Computed values

- cubic NbScPb2O6: WC calculated minimum direct energy gap 2.508 eV; vs observed: NbScPb2O6 (alloy, Pm-3m): band gap 3.2 eV (optical absorption edge)